{"formula": "V2FeW", "sg": "P4/mmm, #123", "xc": "HISS", "volume [Å³ per atom]": 13.0}
{"formula": "RhSn", "sg": "P63/mmc, #194", "xc": "DFT (LDA)", "volume [Å³ per atom]": 18.4, "experiment": "RhSn (P213): volume 16.90 Å³/atom (diffraction)"}
{"formula": "Co3NiSi8", "sg": "Pm-3m, #221", "xc": "DFT-PBEsol", "volume [Å³ per atom]": 12.6}
{"formula": "AlGa3AsSb3", "sg": "Pmm2", "xc": "DFT-HSE06", "volume [Å³ per atom]": 27.4}
{"formula": "Ga3B2As4Sb", "sg": "Cm", "xc": "DFT-r2SCAN", "volume [Å³ per atom]": 19.8}
{"formula": "Pd2Ni4Zn5Cd", "sg": "I4/mmm, #139", "xc": "SevenNet-0 (machine-learned potential)", "volume [Å³ per atom]": 13.5}
{"formula": "HfNbO4", "sg": "I-4m2, #119", "xc": "MACE-MPA-0 (machine-learned potential)", "volume [Å³ per atom]": 13.8}
{"formula": "Ti2CuPdGa2", "sg": "P-6m2", "xc": "DFT-PBEsol", "volume [Å³ per atom]": 14.5}
{"formula": "Ru2CoAl3", "sg": "P4/mmm, #123", "xc": "SevenNet-l3i5 (machine-learned potential)", "volume [Å³ per atom]": 12.9}
{"formula": "FrBe2BO3F2", "sg": "R32, #155", "xc": "DFT-PBEsol", "volume [Å³ per atom]": 14.0}
{"formula": "ScRhIr2", "sg": "P4/mmm, #123", "xc": "optB88-vdW", "volume [Å³ per atom]": 15.3}
{"formula": "TaRhSn", "sg": "F-43m", "case": "+3% biaxial strain in the (001) plane", "xc": "N12", "volume [Å³ per atom]": 19.7}
{"formula": "AuBr3", "sg": "P-1, #2", "case": "at a pressure of 4.5 GPa", "xc": "vdW-DF3-opt1", "volume [Å³ per atom]": 24.8, "experiment": "AuBr3 (P21/c) at ambient pressure: volume 30.66 Å³/atom (diffraction)"}
{"formula": "LuAuTe2", "sg": "R-3m", "xc": "OFR2", "volume [Å³ per atom]": 34.4}
{"formula": "FeCr2S4", "sg": "C2/m, #12", "case": "biaxially strained by -1.6% in the (001) plane", "xc": "DFT-PBEsol", "volume [Å³ per atom]": 12.6, "experiment": "unstrained FeCr2S4 (Fd-3m): volume 17.83 Å³/atom (diffraction)"}
{"formula": "Zn2GaPN4", "sg": "I-4, #82", "case": "biaxially strained by +3% in the (001) plane", "xc": "DFT-HSE06", "volume [Å³ per atom]": 10.9}